Formula  Space group  System  lab value  Theory  Remark  Result
ordered Ge0.75Si0.25  P3m1  -  -  DFT-PBEsol  -  volume per atom 22.2 Å^3/atom
NiTlOF3  P21  -  -  PBE+U  -  largest local magnetic moment (spin contribution) 1.800 Bohr magnetons
Na2O7V2Zn  P-421m  -  -  PBE+U  -  formation energy per atom -2.27 eV atom⁻¹
As2SSbTe2  P-3m1  -  -  DFT (r2SCAN)  -  average DOS within approximately ±0.2 eV of the Fermi level 0.465 states/eV per atom
CoPd3Ni2  C2/m  -  -  EAM (force field)  -  volume per atom 13.2 Å^3/atom
HfN3Nb2  P4/mmm  -  -  DFT (r2SCAN)  -  length of lattice vector a 3.139 Å; unit-cell parameter c 13.40 Å; crystal density 10.22 g/cm3; mean distance to the closest neighbouring atom 2.197 Å; minimum first-shell distance around Hf 2.205 Å; maximum first-shell bond length around hafnium 2.242 Å
GaIMnSe2  P2/m  same cell size and shape as MnGaSe2Br  -  DFT-PBE  -  average DOS within approximately ±0.2 eV of the Fermi level 0.364 states/eV per atom; spin polarization near the Fermi level 8.95 %; largest local magnetic moment (spin contribution) 3.851 Bohr magnetons
barium selenide  Fm-3m  same cell size and shape as BaS  -  MACE-MPA-0+D3(BJ) (machine-learned potential)  -  longitudinal wave velocity of the polycrystalline aggregate 4.232 km s⁻¹; vt (polycrystal) 2.293 km s⁻¹; elastic-constant Debye temperature TD 238.1 K
Nb4FeSi  P4/mcc  -  -  DFT-PBE  -  formation energy per atom -0.31 eV atom⁻¹
GaIn2Te4Tl  I222  (100) biaxial strain, ε = -3.6%  -  DFT-PBEsol  -  maximum first-shell bond length around indium 3.539 Å; out-of-plane strain ε⊥ for the (100) orientation 2.537 %
TiHfO4  Cmmm  on the lattice of SnHfO4  TiHfO4 (orthorhombic, Pbcn): optical gap 3.42 eV (film, annealed, indirect allowed transition, XPS Hf:Ti 0.38:0.62, optical absorption)  WC  -  calculated band gap 1.93 eV
H6Mg2Os  Fm-3m  -  -  DFT-PBE  -  calculated band gap 3.34 eV
tin  Fm-3m  -  Sn (I41/amd): volume 27.05 Å³/atom (diffraction)  DFT (LDA)  -  volume per atom 26.3 Å^3/atom
Hf2S2Se4Zr  Cm  -  -  PBE+D3(BJ)  -  volume per atom 23.4 Å^3/atom
AsGa2N  P3m1  -  -  DFT (r2SCAN)  -  average DOS within approximately ±0.2 eV of the Fermi level 0.118 states/eV per atom
AgCuIn2  P4mm  -  -  PET-OMat-S (machine-learned potential)  doubtful: it includes the strain energy of another functional's geometry  formation energy per atom 0.08 eV atom⁻¹